First-principles data

| Crystal | Space group | Case | experimental value | Functional | Remark | Energy of formation [eV/atom] |
|---|---|---|---|---|---|---|
| Al2PtPdY4 | Pmm2, no. 25 | (1+1) SL | - | r2SCAN | - | -0.80 |
| L1₁-ordered CuPt | - | - | - | PBEsol | - | -0.16 |
| AgCuRu2Mg4 | P4/mmm, no. 123 | (3+3) SL | - | rMS-RPBEl | doubtful: it includes the strain energy of another functional's geometry | 0.01 |
| YPt2Ge | P63/mmc | - | - | r2SCAN | - | -1.05 |
| TaBaO3 | Pm-3m, no. 221 | - | - | HSE06 | doubtful: it includes the strain energy of another functional's geometry | -2.97 |
| In2Ag | P63/mmc, no. 194 | - | - | SOGGA | doubtful: it includes the strain energy of another functional's geometry | 0.01 |
| Mo4Ta | I4/m, no. 87 | - | - | SG4 | - | -0.10 |
| Cr2WReTa4 | Pmm2, no. 25 | - | - | LDA | doubtful: it includes the strain energy of another functional's geometry | -0.11 |
| CuSrP | P-6m2, no. 187 | - | - | PBEsol | - | -0.84 |
| ordered Ba0.5Sr0.5O2 | C2/m, no. 12 | (1+1) SL | - | MACE-MPA-0 (machine-learned potential) | - | -2.04 |
| Ga3AsSb2 | F222, no. 22 | - | - | r2SCAN+SOC | doubtful: it includes the strain energy of another functional's geometry | 0.07 |
| BaAlSnH | P3m1 | - | - | HSE06 | - | -0.59 |
| roquesite (copper indium sulfide) | - | - | formation enthalpy = -0.5744 eV/atom | AM05 | - | -0.46 |
| AuNi2YLa | Pmma, no. 51 | (2+2) SL | - | r2SCAN | - | -0.57 |
| YLuTa2S8 | P2/m | 2 + 2 superlattice | - | r2SCAN+D3(BJ) | - | -1.63 |
| Ti2Ge | I4/mcm | - | - | MS2 | doubtful: it includes the strain energy of another functional's geometry | -0.64 |